First-principles data

According to LDA, a neutral copper interstitial defect in chalcopyrite ZGP (space group I4̄2d) (calculated in a cell of 32 atoms) has a theoretical widest gap in the density of states around EF of 0.693 eV and a theoretical HOMO-LUMO energy gap ΔEHL of 0.000 eV. When undoped ZnGeP2 (I-42d) is measured, the band gap is 2.2 eV.
At the LDA level, rhombohedral ScIn₃O₆ (space group R3) shows a theoretical widest gap in the density of states around EF of 1.915 eV and a theoretical HOMO-LUMO energy gap ΔEHL of 1.915 eV.
According to HSE03, an isolated sheet of GST-124 has a theoretical widest gap in the density of states around EF of 0.496 eV and a theoretical HOMO-LUMO energy gap ΔEHL of 0.496 eV.
According to PBE, Bi substituting for S in LiAuS (space group Fddd) (1 in 8) (remark: doubtful) has a theoretical widest gap in the density of states around EF of 0.602 eV.
According to HSE06, neutral sulfur on the selenium site in trigonal MgCdSSe (space group P3m1) (calculated in a cell of 36 atoms) has a theoretical widest gap in the density of states around EF of 2.509 eV and a theoretical HOMO-LUMO energy gap ΔEHL of 2.509 eV.
According to RPBE, monoclinic zirconium titanate (space group P2/c) has a theoretical widest gap in the density of states around EF of 2.827 eV and a theoretical HOMO-LUMO energy gap ΔEHL of 2.827 eV. Experimentally, ZrTiO4 (alloy, Pbcn) has a band gap of 3.65 eV (diffuse reflectance at room temperature).
According to HSE06, a neutral silicon vacancy in tetragonal SnSi₄C₅ (space group I4̄) (calculated in a cell of 30 atoms) (remark: doubtful) has a theoretical widest gap in the density of states around EF of 1.143 eV.
At the r2SCAN level, Cd substituting for Li (site 1 of 2) in Li4NaF5 (space group I4/mmm) (1 in 20) shows a theoretical widest gap in the density of states around EF of 5.523 eV and a theoretical HOMO-LUMO energy gap ΔEHL of 0.617 eV.
At the PBE0@PBE level, the neutral oxygen self-interstitial in tetragonal spinel lithium zinc niobate (calculated in a cell of 28 atoms) shows a theoretical widest gap in the density of states around EF of 5.205 eV and a theoretical HOMO-LUMO energy gap ΔEHL of 5.205 eV.
At the r2SCAN level, neutral antimony on the sulfur site in cubic cobalt sulfoantimonide (space group P2₁3) (calculated in a cell of 24 atoms) shows a theoretical widest gap in the density of states around EF of 0.437 eV and a theoretical HOMO-LUMO energy gap ΔEHL of 0.000 eV. Experimentally, CoSbS (Pbca) has an optical gap of 0.62 eV (roughly, below 200 K, by extrapolating the optical absorption edge, on a single crystal).
According to HSE06@PBE, neutral selenium on the zirconium site (next to 6 Se) in trigonal Zr₃S₂Se₄ (space group P3̄m1) (calculated in a cell of 36 atoms) has a theoretical widest gap in the density of states around EF of 1.332 eV and a theoretical HOMO-LUMO energy gap ΔEHL of 1.332 eV.
At the RPBE level, an indium substitutional on cadmium in tetragonal cadmium diphosphide (space group I4₁22) (1 out of 8) shows a theoretical widest gap in the density of states around EF of 0.477 eV and a theoretical HOMO-LUMO energy gap ΔEHL of 0.000 eV. When undoped CdP2 (phase not stated) is measured, the band gap is 1.93 eV (approximate).